DFT results

crystal & space group & case & measured & method & remark & result \\
\hline
trigonal ordered In$_{0.5}$Al$_{0.5}$Sb & P3m1 & uniaxial strain ∥ [11-20]: +2% & - & r²SCAN & - & lowest zone-center optical phonon frequency (negative if imaginary) 39.56 cm^-1 \\
W$_2$MoS$_4$Se$_2$ & - & ultrathin sheet, under an in-plane biaxial strain of -1.5% & - & r²SCAN & - & theoretical minimum direct energy gap 2.060 eV \\
hexagonal diamond Si & P6$_3$/mmc & - & Si (Fd-3m): volume 20.02 Å³/atom (298 K, diffraction) & PET-OMat-S (machine-learned potential) & - & mean atomic volume 20 Å^3/atom \\
cubic NaLaFeTaO$_6$ & F-43m & under 6 GPa & - & PBEsol+U & - & highest spin moment of any atom 4.306 μB \\
zinc-blende GaAs & F-43m & +1.6% uniaxial strain along [110], other dimensions held & - & PBE+D3(BJ) & - & total energy per atom referenced to zero strain 2.358 meV atom⁻¹; uniaxial stress (+ tensile, − compressive) 2.013 GPa \\
fluorite-type CoSi$_2$ & Fm-3m & - & density 4.96 g/cm³ (X-ray), a = 5.36 Å (fluorite, 298 K) & PBEsol & - & density 5.098 g cm⁻³; average nearest-neighbor distance 2.301 Å; length of lattice vector a 5.313 Å; average Co-site bond length (8 nearest neighbors) 2.301 Å \\
GeSi4 & Cm & -1% biaxial strain in the (100) plane & - & PET-OMat-S (machine-learned potential) & - & mean atomic volume 21 Å^3/atom \\
Co2Si & Pnma & spins ferromagnetic & Co2Si (Pnma): formation enthalpy -27.6 kcal/mol (298 K, listed as formation energy) & PBEsol & doubtful: it includes the strain energy of another functional's geometry & formation energy -0.5 eV/atom \\
monoclinic Zn$_2$GaAl$_3$O$_8$ & Cm & - & - & LDA & - & theoretical energy gap 2.5 eV \\
tetragonal Hf$_3$SnS$_8$ & I-42m & - & - & PET-OMAD-S (machine-learned potential) & - & elastic stiffness coefficient c$_{11}$ 167.7 GPa; elastic stiffness coefficient c$_{12}$ 90.67 GPa; elastic stiffness coefficient c$_{13}$ 59.46 GPa; elastic stiffness coefficient c$_{33}$ 160.2 GPa; elastic stiffness coefficient c$_{44}$ -10.34 GPa \\
rhombohedral Pb$_2$Sn$_2$S$_3$Se & R3m & shear strain of +5.4% between the [0001] and [1-100] directions & - & LDA & - & total energy per atom referenced to zero strain 10.76 meV atom⁻¹; tangential stress 2.399 GPa \\
hexagonal HfMoN$_2$ & P-6m2 & - & - & PBEsol & - & density 11.90 g cm⁻³; average nearest-neighbor distance 2.178 Å; length of lattice vector a 2.974 Å; c 5.507 Å; average Hf-site bond length (6 nearest neighbors) 2.248 Å \\
SnSiGeO6 & P1 & -4.5% biaxial strain in the (001) plane & - & r²SCAN & - & total energy per atom referenced to zero strain 11.95 meV atom⁻¹; average in-plane stress (tensile positive) -3.179 GPa \\
matlockite-type BaFCl & P4/nmm & - & volume 23.56 Å³/atom (diffraction) & PBEsol & - & mean atomic volume 23 Å^3/atom \\
tetragonal Sr$_2$MgWO$_6$ & - & biaxially strained by -2.4% in the (001) plane & - & SevenNet-0 (machine-learned potential) & - & total energy per atom referenced to zero strain 9.480 meV atom⁻¹; average in-plane stress (tensile positive) -5.047 GPa \\
HfTi4N5 & R-3m & -1% biaxial strain in the (0001) plane & - & GFN1-xTB (tight binding) & - & mean atomic volume 9 Å^3/atom \\
cubic GaAlO$_3$ & Pm-3m & - & - & LAK & - & DOS near E$_F$ (about ±0.2 eV) 0.379 states/eV per atom \\
zinc-blende SiGe & F-43m & - & - & PW91 & - & bulk modulus K 72 GPa \\
monoclinic Sn$_2$Cd$_2$SSe$_3$ & Pm & under 2 GPa & - & optB88-vdW & - & mean atomic volume 25 Å^3/atom \\
hexagonal SrHfO$_3$ & P6$_3$/mmc & - & SrHfO3 (Pnma): band gap 6.1 eV (film, spectroscopic ellipsometry) & PBEsol & - & theoretical minimum direct energy gap 3.697 eV \\
hexagonal BaTiO3 & P63/mmc & +2% uniaxial strain along [1-100] & unstrained BaTiO3 (P63/mmc): volume 13.21 Å³/atom (296 K, diffraction) & PBE & - & mean atomic volume 14 Å^3/atom \\
tetragonal NbWCSi & P4/mmm & - & - & MACE-MPA-0 (machine-learned potential) & - & G$_{Hill}$ 80.89 GPa; E$_{VRH}$ 211.2 GPa; elastic stiffness coefficient c$_{11}$ 328.1 GPa; elastic stiffness coefficient c$_{12}$ 259.8 GPa; elastic stiffness coefficient c$_{13}$ 31.28 GPa; elastic stiffness coefficient c$_{33}$ 362.4 GPa \\
MoWTe4 & C2/m & +3.6% uniaxial strain along [010] & - & LDA & - & theoretical energy gap 0.7 eV \\
CuAu-I-type GaAs$_{0.5}$Sb$_{0.5}$ & - & - & - & PBE & - & formation energy -0.2 eV/atom \\